TaRu₂Al₃ (space group #99); MACE-MPA-0 (machine-learned potential) (remark: without LO-TO splitting); top zone-centre optical mode 381 cm^-1
B19 TiPt, uniaxial strain ε = +4.5% along [001]; HSE12s+SOC (remark: without LO-TO splitting); top zone-centre optical mode 272 cm^-1
Ta2Nb2CN (space group P3m1); hybrid DFT (HSE06) (remark: without LO-TO splitting); top zone-centre optical mode 662 cm^-1
In₂TeSSe (space group #9); DFT (PBEsol) (remark: without LO-TO splitting); top zone-centre optical mode 313 cm^-1
ordered GaSe₀.₂₅S₀.₇₅ (space group #8); HSE06+D3(BJ) (remark: without LO-TO splitting); top zone-centre optical mode 373 cm^-1
RaP2O6 (space group P-31m); DFT (r2SCAN) (remark: without LO-TO splitting); top zone-centre optical mode 911 cm^-1
Y₂LuAuZn₂ (space group #164); DFT (PBEsol) (remark: without LO-TO splitting); top zone-centre optical mode 173 cm^-1
ordered Ge₀.₅Si₀.₅C (space group #160), uniaxial strain ε = +1% along [0001]; DFT (PBEsol) (remark: without LO-TO splitting); top zone-centre optical mode 911 cm^-1
AlPdGa (space group #187); PET-OMat-S (machine-learned potential) (remark: without LO-TO splitting); top zone-centre optical mode 212 cm^-1
Ga₄BSb₅ (space group #44); PET-OMAD-S (machine-learned potential) (remark: without LO-TO splitting); top zone-centre optical mode 520 cm^-1
herzenbergite (SnS), uniaxial strain ε = +1% along [001]; DFT (r2SCAN) (remark: without LO-TO splitting); top zone-centre optical mode 296 cm^-1
Te (space group #148); PET-OMAD-S (machine-learned potential) (remark: without LO-TO splitting); top zone-centre optical mode 125 cm^-1 [experiment: Te (hexagonal (trigonal) tellurium, P3121): highest zone-centre phonon = 141.1 cm⁻¹ (Raman)]